Formula; Space group; System; Functional; Remark; Result; experiment
Mn2NiGaAl4; No. 47; -; DFT-LDA; -; magnetic moment per atom 0.6 μB per atom; -
ordered Sb2Se1.5Te1.5; No. 2; ε_biax = -1% in the (001) plane; r2SCAN+rVV10; -; computed bandgap energy 0.0 eV; unstrained Sb2Se1.5Te1.5 (alloy): optical gap = 0.09 eV (optical properties)
InGa2Al3As6; No. 8; ε_biax = -0.5% in the (001) plane; DFT (PBEsol); -; "lattice parameter along the a axis 21.02 Å; b 4.048 Å; c lattice constant 7.049 Å; density ρ 4.601 g cm⁻³; average nearest-neighbor distance 2.464 Å; minimum first-shell distance around Ga 2.450 Å"; -
rutile SnO2; P42/mnm; +1.5% uniaxial strain along [100]; GW (G0W0@PBE); -; computed smallest direct gap 2.477 eV; unstrained SnO2 (rutile, P42/mnm): band gap = 3.8 eV (powder, UV-vis-NIR diffuse reflectance)
HgCr4O7; No. 15; -; PBE+U; -; "lattice parameter along the a axis 13.79 Å; b 9.914 Å; c lattice constant 5.293 Å; lattice angle β of the conventional cell 105.6 deg"; -
ordered AlP0.5As0.5; No. 156; -; DFT (PBEsol); -; "minimum optical phonon frequency ω_min at the Γ point (imaginary modes negative) 46.87 1/cm; ⟨ε∞⟩ 8.961; direction-averaged n(0) 2.994"; -
cubic strontium stannate; No. 221; -; DFT-LDA; -; me* 0.17 m₀; -
Si3Ge3N8; R3; +3% uniaxial strain along [0001]; DFT (PBEsol); -; average lateral strain -0.612 %; -
Sn2AsF; No. 31; -; DFT-LDA; -; atomic volume 24 Å^3/atom; -
CrVPt2Cd2; R3m; -; PET-OMat-S (machine-learned potential); not the ground state; bulk modulus B 104 GPa; -
VCrH; No. 8; ε_biax = +4.5% in the (001) plane; PET-MAD-S 1.6 (machine-learned potential); -; "total energy per atom referenced to zero strain 26.73 meV/atom; direction-averaged in-plane stress σip (positive for tension) 10.67 GPa"; -
Hf5Ge3; P63/mcm; -1% biaxial strain in the (10-10) plane; AM05; -; computed bandgap energy 0.0 eV; unstrained Hf5Ge3 (P63/mcm): band gap = 0 eV (metallic, no gap)
TiPdTe2S2; No. 10; -; LAK; doubtful: it includes the strain energy of another functional's geometry; E_f -0.6 eV/atom; -
HgHfNSb; No. 156; -; DFT (PBE); -; Fermi-surface average of vF 3.110 10⁵ m/s; -
AuCu3-type YIn3; -; -; DFT-LDA; -; minimum optical phonon frequency ω_min at the Γ point (imaginary modes negative) 97.16 1/cm; -
Ba2SrTi3O9; No. 65; ε_biax = -2% in the (001) plane; DFT (PBEsol); doubtful; directionally averaged hole effective mass (harmonic mean) 1.138 m₀; -